First-principles data

| Crystal | Symmetry | Case | Functional | Result | expt. |
|---|---|---|---|---|---|
| C54 titanium disilicide | - | +1.5% uniaxial strain along [010] | DFT-PBEsol | lattice constant a 4.756 Å; lattice constant b 8.304 Å; lattice constant c 8.492 Å; density 4.121 g/cm³; mean distance to the nearest neighbour 2.523 Å; shortest distance from Ti to its first shell of neighbours 2.536 Å | TiSi2 (Fddd): a = 4.8, b = 8.268, c = 8.552 Å (diffraction, on the paper's own axes); unstrained TiSi2 (Fddd): density = 4 g/cm³ (300 K) |
| SrGaSiH | P3m1 | -1% biaxial strain in the (0001) plane | DFT-PBE | computed band gap 0.6 eV | - |
| zinc-blende aluminum arsenide | F-43m | -0.8% biaxial strain in the (110) plane | DFT-PBEsol | volume 23 Å³ per atom | unstrained AlAs (F-43m): volume = 22.67 Å³/atom (diffraction) |
| TiSi3C4 | P3m1 | - | DFT (LDA) | electron effective mass 1.00 electron masses | - |
| BN | F-43m | +2.4% uniaxial strain along [110] | TPSS | volume 6 Å³ per atom | unstrained BN (F-43m): volume = 5.91 Å³/atom (diffraction) |
| MoC2 | P6/mmm | on the lattice of MoB2 | DFT-r2SCAN | mean distance to the nearest neighbour 1.965 Å; mean distance from the C site to its 3 nearest neighbours 1.745 Å | - |
| LuIn3 | Pm-3m | - | DFT-PBE | volume 25 Å³ per atom | volume = 23.59 Å³/atom (diffraction) |
| PbZn2S2Se | I-4m2 | - | DFT-PBEsol | density 5.395 g/cm³; mean distance to the nearest neighbour 2.446 Å; lattice constant a 4.014 Å; lattice constant c 18.38 Å; mean distance from the Pb site to its 4 nearest neighbours 2.812 Å | - |
| rutile iridium oxide | - | +2.4% biaxial strain in the (001) plane | DFT-PBEsol | resistivity times mean free path, ρλ (along c) 16.76 10⁻¹⁶ Ω m²; energy relative to the unstrained cell 16.76 meV/atom; mean in-plane stress, positive in tension 10.18 GPa | - |
| rock-salt calcium selenide | - | - | DFT (LDA) | electron effective mass 0.36 electron masses | - |
| Cs2NaBiCl6 | Fm-3m | - | DFT-PBEsol | bulk modulus 20 GPa | - |
| body-centered tetragonal indium | - | - | DFT-PBEsol | phonon-limited resistivity at 300 K 8 μΩ cm | resistivity = 8 μΩ cm (polycrystal, 273 K, handbook value) |
| zinc-blende boron phosphide | - | -3% biaxial strain in the (111) plane | GFN1-xTB (tight binding) | electron effective mass 0.51 electron masses | unstrained BP (zincblende, F-43m): electron mass = 0.67 m_e (300 K) |
| VMoC | I-4m2 | - | DFT-PBEsol | lowest optical phonon at the zone centre (negative if imaginary) 155.8 cm⁻¹; resistivity from phonons at 300 K (in the basal plane) 33.52 μΩ cm; resistivity from phonons at 300 K (along c) 115.7 μΩ cm; electron-phonon coupling constant λ 0.552; electrons' mean free path at 300 K 2.891 nm | - |
| LiF (lithium fluoride) | Fm-3m | +0.5% uniaxial strain along [001] | DFT-PBE | volume 9 Å³ per atom | unstrained LiF (Fm-3m): volume = 8.17 Å³/atom (diffraction) |
| stishovite (SiO2) | P42/mnm | - | GW (G0W0 from PBE) | computed smallest direct gap 8.240 eV | optical gap = 8.75 eV (single crystal, 290 K, optical absorption threshold) |
| SrCaMg4Sb4 | C2/m | - | PET-OMAD-S (machine-learned potential) | formation energy -0.7 eV per atom | - |
| CaF2-type cobalt disilicide | - | -3% uniaxial strain along [001], other dimensions held | GFN1-xTB (tight binding) | energy relative to the unstrained cell 9.022 meV/atom; uniaxial stress, positive in tension -7.615 GPa | - |
| Ni3Sn-type La3Al | P63/mmc | - | DFT-PBE | density of states within about 0.2 eV of the Fermi level 1.131 states/eV per atom | - |
| L12 MgAg3 | Pm-3m | -0.8% biaxial strain in the (001) plane | DFT-PBEsol | resistivity times mean free path, ρλ (in the basal plane) 8.674 10⁻¹⁶ Ω m²; resistivity times mean free path, ρλ (along c) 8.421 10⁻¹⁶ Ω m²; mean in-plane stress, positive in tension -0.595 GPa | - |
| rock-salt magnesium selenide | Fm-3m | - | SCAN | computed band gap 2.5 eV | MgSe (zinc blende, F-43m): band gap = 4.05 eV (300 K) |
| CdHgZnTe3 | P3m1 | - | PET-OMAD-S (machine-learned potential) | formation energy -0.3 eV per atom | - |
| BeSnS2 | P-4m2 | - | DFT-PBEsol | volume 21 Å³ per atom | - |
| TaRhAl2 | P4/mmm | - | DFT-PBEsol | lowest optical phonon at the zone centre (negative if imaginary) 102.1 cm⁻¹; resistivity from phonons at 300 K (in the basal plane) 15.09 μΩ cm; resistivity from phonons at 300 K (along c) 27.70 μΩ cm; electron-phonon coupling constant λ 0.430; electrons' mean free path at 300 K 6.824 nm | - |
| CaCN2 (calcium cyanamide) | R-3m | at 2 GPa | DFT-r2SCAN | electron effective mass 0.59 electron masses | - |
| SrCa3F8 | Pm-3m | - | DFT (LDA) | volume 13 Å³ per atom | - |
| Au | Fm-3m | - | DFT-PBEsol | phonon-limited resistivity at 300 K 2 μΩ cm | resistivity = 2.35 μΩ cm (fcc, 293 K) |
| CsO3Br | R3m | - | LAK | computed smallest direct gap 4.502 eV | - |
| Ti2CN | P-6m2 | - | optB88-vdW | formation energy -1.3 eV per atom | - |
| wurtzite zinc telluride | - | at 1.5 GPa | GLLB-SC | hole mass (harmonic mean over directions) 0.275 m_e | ZnTe (zincblende, F-43m) at ambient pressure: hole mass = 0.6 m_e |
| AgAl3 | R-3m | - | DFT-PBEsol | density 4.815 g/cm³; mean distance to the nearest neighbour 2.796 Å; lattice constant a 2.889 Å; lattice constant c 27.03 Å; mean distance from the Ag site to its 6 nearest neighbours 2.789 Å | - |
| beta-MgPd3 | Pm-3m | - | DFT-PBEsol | density 9.575 g/cm³; mean distance to the nearest neighbour 2.762 Å; lattice constant a 3.906 Å; mean distance from the Mg site to its 12 nearest neighbours 2.762 Å | - |